Computed values

## CaCN2 (R-3m), on the lattice of CdCN2
PBEsol results
remark: without LO-TO splitting
highest-frequency Γ mode without LO–TO splitting: 2138 cm-1
observed: unstrained CaCN2 (R-3m): highest zone-centre phonon 2031 cm⁻¹ (powder, IR absorption)

## NbVN2 (P-6m2)
PBEsol results
remark: without LO-TO splitting
highest-frequency Γ mode without LO–TO splitting: 647 cm-1

## zinc blende BP, +2.4% biaxial strain in the (001) plane
PBEsol results
volume per atom: 12 A^3/atom
observed: unstrained BP (F-43m): volume 11.68 Å³/atom (diffraction)

## TiWCuAl (F-43m)
LDA results
formation energy per atom: 0.1 eV/atom

## CdAs2 (I4_122), -1.6% biaxial strain in the (001) plane
r2SCAN+rVV10 results
calculated Eg: 0.4 eV
observed: unstrained CdAs2 (I4122): band gap 1.0 eV (298 K)

## HfGeO4 (Cmmm)
PBEsol results
conduction-band effective mass: 0.34 m_e

## ScYN2 (R3m)
PBEsol results
volume per atom: 16 A^3/atom

## AlH3 (R-3c), at 3 GPa
GW (G0W0 from PBE) results
calculated direct gap Eg,dir: 5.020 eV
observed: AlH3 (R-3c) at ambient pressure: optical gap 3.72 eV (powder, UV-vis diffuse reflectance absorption edge)